When scheelite strontium tungsten oxide (I4_1/a) is calculated with GGA-PBE (remark: the highest polar mode's), the νTO(Γ) is 781 cm⁻¹.
When antifluorite disodium selenide is calculated with GGA-PBEsol, the atomic volume is 25.9 A^3/atom. When it is measured, the volume is 26.31 Å³/atom (diffraction).
When face-centered cubic aluminium is calculated with MS2, the vL is 6.61 km/s, the S-wave velocity VS is 3.23 km/s and the Debye characteristic temperature is 428 K. As measured, it has a longitudinal speed of sound of 6.36 km/s (polycrystal, commercial purity foil, ultrasonic velocity), a transverse speed of sound of 3.04 km/s (polycrystal, 295 K) and a Debye temperature of 390 K (fcc, 298 K).
When type-I clathrate Ba4Au3Ge20 is calculated with PBE0 (remark: perhaps far from converged in the k-mesh), the Debye characteristic temperature is 224 K. When Ba4Au3Ge20 (Pm-3n) is measured, the Debye temperature is 235 K (type-I clathrate, diffraction, single-crystal XRD ADPs).
When geikielite (MgTiO3) (R-3) is calculated with r²SCAN, the high-frequency relative permittivity is 4.38.
When Ti2InC (P6_3/mmc) is calculated with LAK, the elastic stiffness constant C33 is 258 GPa, the elastic stiffness constant C44 is 90.7 GPa and the elastic stiffness constant C66 is 118 GPa.
When K2EuGeSe5 (P2_1/c) is calculated with HSE, the spin moment at the Eu site is 6.93 Bohr magnetons.
We ran r²SCAN on Rb4Ge(P2Se6)2 (Pca2_1) and found that its theoretical smallest direct gap is 1.79 eV.